Simulation summary

V6TiGe (Pm-3, no. 200); r2SCAN, with independent particles; film extinction coefficient at 248 nm 2.99; film RI at 248 nm 1.89
Al3IrSc3Si2 (P-62m, no. 189); DFT-PBEsol; atomic volume 16.8 Å³/atom
SnCu3 (P6_3/mmc, no. 194); DFT-r2SCAN; shear modulus μ 45 GPa; Young's modulus E 119 GPa; vs experiment: SnCu3 (Cmcm): Young's modulus = 108.3 GPa (polycrystal, static compression test); SnCu3 (Pmmn): shear modulus = 46.7 GPa (ultrasonic pulse-echo)
GaO (Imm2, no. 44); r2SCAN+rVV10; mass per unit volume 4.71 g/cc; ΔE vs. competing phases 45 meV/atom; cohesive energy 4.66 eV per atom
rock-salt MgSe (Fm-3m); DFT-HSE06; calculated min. direct gap 3.54 eV; mass per unit volume 4.20 g/cc; ΔE vs. competing phases 16 meV/atom; vs experiment: density = 4.21 g/cm³ (rock salt); MgSe (zinc blende, F-43m): band gap = 4.05 eV (300 K)
Hf2Sb3Te (Cm); r2SCAN+rVV10; ratio of the two largest principal plasma energies (smaller/larger) 0.89; flat-surface solar absorptance 53 %; visible light transmittance of a film 10 nm thick 22 %; −ε1/ε2 at 633 nm 0.00; reflectance at 633 nm 45 %; polarised reflectance contrast ΔR at 633 nm 6 points
GaTa2(112) (I4/mcm, no. 140); DFT-r2SCAN; WF 4.15 eV
Au2SrS2 (I4_1/amd, no. 141); DFT-r2SCAN; lattice thermal conductivity along the most conductive direction at 300 K (BTE, r2SCAN) 1.92 W/(m·K)
beta-PbO (Pbcm, no. 57); HSE06, on the structure from r2SCAN+rVV10; electronic contribution to the relative permittivity at the HSE06 level 5.91
MnAg2SiSe4 (Pc, no. 7); DFT-HSE06; calculated bandgap energy 2.24 eV
TlGaTe2 (I4/mcm); DFT-HSE06; net magnetic moment μ 0.00 Bohr magnetons per atom
CsSb2S4(110) (P-1, no. 2); DFT-r2SCAN; γ_surf 0.19 J/m²
Bi2Se3 (R-3m, no. 166); DFT-HSE06 (remark: with a gap too narrow to bar tunnelling); NMOS DIBL 166 mV/V; n-FET subthreshold swing 85 mV per decade
CsCl-type LiAg (Pm-3m), (111) surface; DFT-r2SCAN; γ_surf 0.78 J/m²
Pd4CaGe2 (P4_2/mnm, no. 136); r2SCAN with the coupling to phonons; Sommerfeld constant from r2SCAN with any spin-orbit coupling correction included 13.30 mJ/(mol K²)
Sc2C3N6 (R-3c, no. 167), temperature: 300, mass of: Sc, mass: 114.8; Boltzmann equation in r2SCAN, with Sc's mass set to 114.8; directionally averaged κL at 300 K from the r2SCAN phonon BTE with one element's mass altered 4.39 W/(m·K); maximum directional κL at 300 K from the r2SCAN phonon Boltzmann transport equation with one element's mass modified 6.03 W/(m·K); κ_lat along the lowest-conductivity axis (T = 300 K, BTE, r²SCAN, mass of one atomic species changed) 3.57 W/(m·K); lattice thermal conductivity anisotropy κ_max/κ_min at 300 K with one element's mass changed (BTE, r2SCAN) 1.69; isotopically pure average lattice thermal conductivity at 300 K (r2SCAN, BTE, one element's mass changed) 4.39 W/(m·K); average phonon linewidth-to-frequency ratio at 300 K from the r2SCAN Boltzmann transport equation with the mass of one element modified 2.36 %
GaBi4Te7 (P-3m1, no. 164); r2SCAN+rVV10; shear modulus μ 14 GPa; Young's modulus E 37 GPa
RaGe6N8 (Imm2, no. 44); DFT-r2SCAN; bulk modulus 134 GPa
titanite-type AlCaSiO4F; DFT-HSE06; HSE06 lattice thermal conductivity in the a direction at 300 K from the phonon BTE 7.77 W/(m·K); HSE06-BTE κl ∥ b at 300 K 6.88 W/(m·K); κL along c at 300 K (HSE06, phonon BTE) 5.55 W/(m·K); phonon mean free path at 50% cumulative lattice thermal conductivity at 300 K (BTE, HSE06) 15.8 nm; mean lattice contribution to the thermal conductivity at 300 K with all elements monoisotopic (Boltzmann equation, HSE06) 7.12 W/(m·K); fractional four-phonon scattering rate Γ4/Γ_tot of heat-carrying phonons at 300 K from the HSE06 Boltzmann transport equation (BTE) 8.6 %
Ga5As3S3 (Cm, no. 8); r2SCAN+rVV10; formation enthalpy -0.59 eV per atom
Zn2SrLi2Si2 (R-3m, no. 166); DFT-PBEsol; formation enthalpy -0.38 eV per atom
Pd13Te2(010) (P-1, no. 2); DFT-r2SCAN; γ_surf 1.09 J/m²
ZnGaPS (R3m); r2SCAN with the gap of HSE06, with independent particles; film extinction coefficient at 365 nm 0.19; film RI at 365 nm 3.34
orthorhombic GeS2; HSE06+D3; atomic volume 24.5 Å³/atom; vs experiment: volume = 24.82 Å³/atom (diffraction)
PbZn2SiP4 (I-4, no. 82); DFT-r2SCAN; formation enthalpy -0.23 eV per atom
WCaO4 (I4_1/a, no. 88); r2SCANh; net magnetic moment μ 0.00 Bohr magnetons per atom
ScBiTeO6 (P-31c, no. 163); r2SCAN+rVV10; formation enthalpy -2.02 eV per atom
SrTiB2O6 (R-3, no. 148); DFT-HSE06; net magnetic moment μ 0.00 Bohr magnetons per atom
B2AsP (I-42d, no. 122); r2SCAN's bands fitted to HSE06's (with spin-orbit coupling); E_CBM − E_VBM of the bands used (HSE06+SOC) 1.79 eV
FeMnLaGe2 (I-4m2, no. 119); DFT-r2SCAN; mass per unit volume 6.93 g/cc; ΔE vs. competing phases 37 meV/atom; cohesive energy 4.45 eV per atom; density of states at the Fermi level 0.20 per eV per atom
ordered ErTe0.5Se0.5 (R3m, no. 160); r2SCAN+rVV10 (remark: only rough, in a semimetal); ratio of the two largest principal plasma energies (smaller/larger) 1
NiIrO4 (Cmmm); r2SCAN+DMFT at 600 K, paramagnetic, with an assumed rate for phonons (remark: with mostly assumed scattering); electrical resistivity at 600 K from dynamical mean-field theory 218 μΩ-cm